crystal  space group  functional  result  observed
α-N  Pa-3  HSE06+D3  calculated minimum direct band gap 9.606 eV; structural energy difference relative to the P63/mmc form -7.11 meV per atom  N2 (Pa-3): optical gap 8.5 eV (film, 6 K, VUV absorption)
Sr2CoWO6  Fm-3m, No. 225  PBEsol  mean density of states in a window of roughly ±0.2 eV centred on E_F 0.430 states/eV per atom; spin polarization P close to the Fermi level -96.37 %; maximum local spin moment 2.591 μ_B  Sr2CoWO6 (P21/c): ordered moment 2.35 μB (powder, for Co, 4 K, neutron diffraction)